Calculated properties

PBEsol+U predicts that FeTaO4 [I-4m2] (-3.6% biaxial strain in the (001) plane, other dimensions held) has a net magnetization of 0.00 μ_B/atom.
PBEsol predicts that GaBP₂ [#156] (uniaxial strain ∥ [1-100]: +2%) has a lowest zone-centre optic mode frequency (negative when imaginary) of 113.4 cm⁻¹, an average lattice thermal conductivity at 300 K of 48.86 W/(m K), a lattice contribution to the thermal conductivity normal to the c axis at 300 K of 50.87 W/(m K), a κ_ph ∥ c at 300 K of 44.85 W/(m K) and an isotopically pure lattice thermal conductivity κ_pure at 300 K, averaged over x, y and z of 51.94 W/(m K).
PET-OMat-S (machine-learned potential) predicts that Ti₂VSi₆ [#21] has an atomic volume of 13.7 Å³ per atom.
r2SCAN+SOC gives MgCuZn₂Se₄ [#121] an atomic volume of 23.0 Å³ per atom.
PBEsol gives MoPtAl2 [P4/mmm] (-3% biaxial strain in the (001) plane, other dimensions held) a DOS near E_F (about ±0.2 eV) of 0.652 states/eV per atom, a ⟨v_F⟩ of 3.684 10⁵ m/s, a strain energy E_s of 36.67 meV atom⁻¹ and an average in-plane stress (σ_xx + σ_yy)/2 (tensile > 0) of -14.53 GPa.
rVV10 predicts that Sn₂HfSiO₆ [#146] (biaxially strained by -3% in the (0001) plane) has a calculated smallest valence-to-conduction band gap at the same k-point of 3.136 eV.
HSE06 gives Sc₂Al [#139] an atomic volume of 21.4 Å³ per atom.
BEEF-vdW gives TaNbMo₈ [#2] a calculated energy gap of 0.00 eV.
PBEsol gives LaIrGaN [#129] a bulk modulus of 144 GPa.
HSEsol gives MoTaAlC [#187] a calculated energy gap of 0.00 eV.
MACE-MPA-0 (machine-learned potential) gives HfTiNbN₃ [#107] a lowest zone-centre optic mode frequency (negative when imaginary) of 92.50 cm⁻¹.
revTPSS predicts that HfNi₃ [#221] (with the lattice vectors of HfIr₃) has a ⟨v_F⟩ of 1.610 10⁵ m/s and a maximum local spin moment of 0.000 μ_B.
MACE-MPA-0 (machine-learned potential) gives Ge2BiInTe5 [Cm] a heat of formation of -0.16 eV atom⁻¹.
r2SCAN+D4 predicts that Ba₃Li₂Zn [#123] has an atomic volume of 39.8 Å³ per atom.
PBEsol predicts that KAlS₂ [#119] has a directionally averaged hole effective mass (harmonic mean) of 1.071 mₑ, a Hill shear modulus of 23.77 GPa, an E_VRH of 60.41 GPa, a stiffness matrix element C11 of 113.4 GPa and a stiffness matrix element C12 of 4.41 GPa.
r2SCAN gives Ag₂MnPbS₄ [#121] a net magnetization of 0.38 μ_B/atom.
r2SCAN predicts that PrCrO₃ [#167] has a DOS near E_F (about ±0.2 eV) of 1.048 states/eV per atom, an electron spin polarization in an energy window around E_F of 100 % and a maximum local spin moment of 2.361 μ_B. Measurements on PrCrO3 (Pnma) find an ordered moment of 2.46 μB (for Cr, 4.2 K).
vdW-DF-cx predicts that Cu2ZnSnS4 [I-4] (-3% uniaxial strain along [001]) has an atomic volume of 20.0 Å³ per atom. When unstrained Cu2ZnSnS4 (I-4) is measured, the volume is 20.02 Å³/atom (293 K, diffraction).
r2SCAN+SOC predicts that TaAu [#51] has a DOS near E_F (about ±0.2 eV) of 0.706 states/eV per atom and a ⟨v_F⟩ of 4.731 10⁵ m/s.
r2SCAN predicts that Ca₄AlCo₃O₁₀ [#8] has a net magnetization of 0.51 μ_B/atom.
r2SCAN+rVV10 predicts that YAuZnIn [#216] (with the lattice vectors of ScAuZnIn) has a DOS near E_F (about ±0.2 eV) of 0.257 states/eV per atom and a ⟨v_F⟩ of 10.33 10⁵ m/s.
LDA gives LaPtGaN [P4/nmm] an atomic volume of 16.9 Å³ per atom.
r2SCAN predicts that NaLi₂AcP₂ [#164] (ε_biax = -4.5% in the (0001) plane, all other strains zero) has a strain energy E_s of 39.10 meV atom⁻¹ and an average in-plane stress (σ_xx + σ_yy)/2 (tensile > 0) of -7.546 GPa.
LDA predicts that rock-salt CdSe (0.5 GPa) has a DOS near E_F (about ±0.2 eV) of 0.315 states/eV per atom and a ⟨v_F⟩ of 4.603 10⁵ m/s.